DFT results

Ba₂ZrTiO₆ [Fm3̄m] (at 2.5 GPa) was studied in PBE (remark: doubtful), where its directionally averaged hole effective mass (harmonic mean) equals 1.234 m0.
Within PBEsol, HfTiGe₂ [Pmma] (+2.4% (001) biaxial strain) is found to have a D(E) averaged from about 0.2 eV below to about 0.2 eV above EF of 0.495 states/eV per atom and a mean biaxial stress (tension positive) of 4.389 GPa.
Within PBEsol, Y₂ScAlN₄ [R3m] is found to have a unit-cell edge length a of 3.250 Å, a c lattice constant of 31.52 Å, a volumetric mass density of 5.284 g/cc, an average nearest-neighbor distance of 2.268 Å, a shortest Al–neighbor distance in the first coordination shell of 2.174 Å and a distance from Al to its farthest first-shell neighbor of 2.187 Å.
Within r2SCAN, FeSi-type ruthenium monosilicide is found to have a lowest optical phonon frequency at Γ (imaginary shown as negative) of 166.0 cm-1.
SnSiO₄ [Cmmm] ((010) plane strained biaxially by +1.5%, remaining dimensions unchanged) was studied in PBEsol, where its lowest optical phonon frequency at Γ (imaginary shown as negative) equals 159.0 cm-1, its relative permittivity εr (electronic contribution, averaged over directions) equals 4.239 and its long-wavelength index of refraction (isotropic average) equals 2.059.
MgSc₂ZrO₆ [P2₁/c] was studied in PBE, where its calculated energy gap equals 3.85 eV.
Within TASK, sulvanite-type copper tantalum selenide (-1% [111] uniaxial strain) is found to have a calculated minimum direct band gap of 2.438 eV.
Within LDA, Au [Fm-3m] is found to have a density of states at the Fermi level of 0.279 states/eV per atom, a mean magnitude of the group velocity on the Fermi surface of 13.44 10⁵ m/s, a shear modulus (VRH average) of 26.32 GPa, a Hill Young's modulus EH of 75.53 GPa, a C11 of 212.3 GPa and a C12 of 183.4 GPa. When it is measured, the shear modulus is 27 GPa, the Young's modulus is 80 GPa (fcc, 293 K), the C11 is 186 GPa (fcc) and the C12 is 163 GPa (single crystal, 300 K).
CsRbO [F4̄3m] was studied in PBEsol, where its electron effective mass equals 0.33 m0.
WMoS₂Se₂ [P3m1] (-1% [112̄0] uniaxial strain) was studied in PET-OMAD-S+D3(BJ) (machine-learned potential), where its strain-induced change in total energy equals 1.217 meV atom⁻¹ and its longitudinal stress in uniaxial tension (+) or compression (−) equals -2.195 GPa.
Within PBEsol, K2CuBiCl6 [Fm-3m] is found to have a volume of 27.0 Å3/atom.
Within PET-OMat-S (machine-learned potential), Re₃Mn₃In₂C₂ [P4̄m2] (remark: not the ground state) is found to have a shear modulus (VRH average) of 75.74 GPa, a Hill Young's modulus EH of 193.7 GPa and a relative energy vs. P4mm ordering of -20.09 meV atom⁻¹.
AgCu₃O₂ [R3̄m] was studied in GW (G₀W₀@PBE), where its calculated minimum direct band gap equals 1.510 eV.
Within r2SCAN, Ga₆SbBi₅ [Cm] (-3% [010] uniaxial strain) (remark: doubtful) is found to have a D(E) averaged from about 0.4 eV below to about 0.4 eV above EF of 0.060 states/eV per atom.
orthorhombic β-lithium aluminum oxide was studied in PBEsol, where its static k value equals 6.1.
Within r2SCAN, Ba₂TiPbO₆ [Amm2] (+3.6% (100) biaxial strain) is found to have a calculated minimum direct band gap of 1.792 eV.